Calculated properties

| Formula | Space group | System | experimental value | Functional | Remark | Static dielectric constant ε0 |
|---|---|---|---|---|---|---|
| KAgF₆ | R3̄m, #166 | at a pressure of 3 GPa | - | GGA-PBEsol | - | 5.2 |
| InPS3Se | P1 | +3% uniaxial strain along [001], other dimensions held | - | GGA-PBEsol | - | 9.9 |
| NiAs-type MgTe | P6₃/mmc, #194 | - | MgTe (β, wurtzite, P63mc): static permittivity = 6.1 | GGA-PBEsol | - | 19.1 |
| Ca2SnPtO6 | C2/m | - | - | GGA-PBEsol | - | 13.0 |
| MgCd₄Se₅ | I4̄, #82 | - | - | GGA-PBEsol | doubtful | 10.2 |
| CsRbK₂OI₂ | I4mm, #107 | - | - | r²SCAN | - | 6.3 |
| K₂Li₂SeTe | P4mm, #99 | +2.4% [110] uniaxial strain | - | r²SCAN | - | 8.6 |
| CdN₆ | C2, #5 | at a pressure of 10 GPa | - | r²SCAN | - | 21.4 |
| ZnCd₂C₃N₆ | C2/m, #12 | - | - | r²SCAN+D3(BJ)-ATM | - | 12.8 |
| ZrSn₂GeO₈ | I4̄, #82 | - | - | GGA-PBEsol | - | 29.9 |
| Bi₂O₂S | Pnnm, #58 | - | - | r²SCAN+D3(BJ)-ATM | - | 221.0 |
| Sr₂BN₂I | R3̄m, #166 | - | - | GGA-PBEsol | - | 8.0 |
| CaTi2O4-type MgAl₂O₄ | - | +1% [001] uniaxial strain | unstrained MgAl2O4 (spinel, Fd-3m): static permittivity = 8.5 | GGA-PBEsol | - | 14.8 |
| CaIn2S4 | Cccm | - | - | GGA-PBEsol | - | 14.0 |
| Li₃PTe₄ | I4̄2m, #121 | - | - | r²SCAN | - | 8.8 |
| Ag₂GaBTe₄ | I4̄, #82 | - | - | r²SCAN | doubtful | 12.1 |
| RbLi2InCl6 | R-3 | - | - | r²SCAN+D3(BJ)-ATM | - | 6.3 |
| BaMgO₂ | P4/nmm, #129 | - | - | r²SCAN | - | 19.3 |
| Li₂CdSiSe₂STe | Cm, #8 | under biaxial strain of +2.4% in the (001) plane | - | r²SCAN | - | 8.9 |
| KLiCdS2 | P3m1 | - | - | GGA-PBEsol | - | 8.7 |
| Mg3V2O8 | Cmce | -0.5% biaxial strain in the (001) plane | unstrained Mg3V2O8 (Cmce): static permittivity = 9.59 (polycrystal, microwave measurement at 13.69 GHz) | r²SCAN | - | 8.8 |
| Ga₄Se₂Te₃S | P1, #1 | - | - | r²SCAN | doubtful | 11.1 |
| KTlS₂ | I4/mcm, #140 | - | - | r²SCAN | - | 10.5 |
| baddeleyite-type NbNO | P2₁/c, #14 | under biaxial strain of +1% in the (010) plane | - | r²SCAN | - | 29.8 |